Calculations on calcium iron nitride (Ca₆FeN₅) (P6₃/mcm) with DFT (r2SCAN) yield a maximum on-site magnetic moment of 2.16 μB, a magnetic polarization J of 0.00 T and an energy of the lowest non-ferromagnetic order relative to the ferromagnetic state of -3 meV per magnetic atom.

Calculations on lithium magnesium selenide (Li₂MgSe₂) (R3m) (bands: hse06, direction: fastest, kelvin: 300, field: 100, length: 50) with ensemble Monte Carlo (on r²SCAN's valleys corrected by HSE06) yield a μ_e along the field (Monte Carlo) of 240 cm²/(V s).

Calculations on Al2 Au3 Cu1 Ga2 Te8 (P4̄) with r²SCAN+rVV10 yield a volumetric mass density of 6.71 g/cc and an atomisation energy per atom of 3.36 eV per atom.

With DFT (r2SCAN), we obtain for the (301) surface of Hf2ReB2 (P4/mbm) a WF of 3.91 eV.

With DFT (r2SCAN), we obtain for C2 N2 Ta3 Ti1 (R3̄m) a volume per atom of 10.6 A^3/atom.

Calculations on Ba1 O9 Si4 (P6̄c2) (temperature: 300) with Boltzmann equation in r²SCAN yield a lattice thermal conductivity (κ_xx + κ_yy + κ_zz)/3 at 300 K (r2SCAN, BTE) of 5.06 W/m-K, a lattice thermal conductivity along the least conductive direction at 300 K (r2SCAN) of 3.35 W/m-K, a lattice thermal conductivity anisotropy κ_max/κ_min at 300 K (r2SCAN) of 2.5, a mean fractional phonon linewidth ⟨Γ/ω⟩ at T = 300 K from r²SCAN of 1.3 % and a proportion of κ_L due to wave-like phonon tunnelling at 300 K (Boltzmann equation, r2SCAN) of 11.45 %.

With DFT (r2SCAN), we obtain for yttrium iridium germanide (Y₂Ir₃Ge₅) (P4/mnc) a calculated energy band gap of 0.00 eV. Measurements on Y2Ir3Ge5 (Ibam) find a band gap of 0 eV (a metal, no gap).

With a fit to the RPA's screening (on r²SCAN's bands), we obtain for mercury tin selenide (Hg₂SnSe₄) (I4̄) an inverse screening length of 1.18 Å⁻¹.

Calculations on As2 Pt13 S24 (C2/m) (temperature: 300) with DFT (r2SCAN) yield a r2SCAN-BTE orientationally averaged lattice thermal conductivity at 300 K in the isotopically pure limit of 43.65 W/m-K, a proportion of heat-carrying phonon scattering due to four-phonon interactions in an r2SCAN BTE calculation at 300 K of 6.4 % and a thermal-conductivity-weighted median phonon mean free path at 300 K from r2SCAN BTE calculations of 168.0 nm.

Calculations on Be3Fe2Si6O18 (P6/mcc) with r²SCAN+U yield a calculated energy band gap of 2.92 eV.

Calculations on strontium neodymium telluride (SrNd₃Te₄) (R3̄m) with r²SCAN, from the optical spectrum yield a plasma frequency ω_p of the free electrons of 3.81 eV.

Calculations on Ag2MgSiTe4 (Pc) with DFT (r2SCAN) yield a shear modulus μ of 14 GPa and a Young's modulus (Y) of 38 GPa.